Computed values

Ga6AlAsSb6 (Imm2), Sn substituting for Sb (site 3 of 3), 1 in 12
functional: hybrid DFT (HSE06)
computed widest gap near the Fermi level: 0.543 eV
computed gap between filled and empty levels: 0.000 eV

Ga2Te5 (#87), Nb at the Ga position (NbGa), 12.5% Nb doping
functional: hybrid DFT (HSE06)
computed widest gap near the Fermi level: 0.912 eV
computed gap between filled and empty levels: 0.912 eV
net spin moment of the cell: 2 μB
largest spin moment on one atom: 1.439 μB
experiment: Ga2Te5 (I4/m): smallest direct gap 1.36 eV (film, optical absorption corrected for scattering)

Fe3Ca3Si2SbO14 (#150)
functional: hybrid DFT (HSE06)
remark: not the ground state
computed widest gap near the Fermi level: 3.649 eV
computed gap between filled and empty levels: 3.649 eV
largest spin moment on one atom: 4.185 μB

Rb2KTeH (P4/mmm), neutral H vacancy, 40-atom cell
functional: vdW-DF-cx
computed widest gap near the Fermi level: 1.605 eV
computed gap between filled and empty levels: 0.707 eV

SnGeO3 (#14)
functional: hybrid DFT (HSE06)
computed widest gap near the Fermi level: 2.853 eV
computed gap between filled and empty levels: 2.853 eV

SiC (#156), Ru at the Si position (RuSi) (site 5 of 5), 1 out of 20
functional: hybrid DFT (HSE06)
computed widest gap near the Fermi level: 1.542 eV
computed gap between filled and empty levels: 1.542 eV
experiment: undoped SiC (6H, P63mc): band gap 3.0 eV (300 K)

rock-salt ZnO, Ca at the Zn position (CaZn), 1 out of 27
functional: optB88-vdW
computed widest gap near the Fermi level: 1.136 eV
computed gap between filled and empty levels: 1.136 eV
experiment: undoped ZnO (P63mc): band gap 3.35 eV (300 K)

Sn2Mg2PAs3 (#5)
functional: DD-RSH-CAM
computed widest gap near the Fermi level: 1.477 eV
computed gap between filled and empty levels: 1.477 eV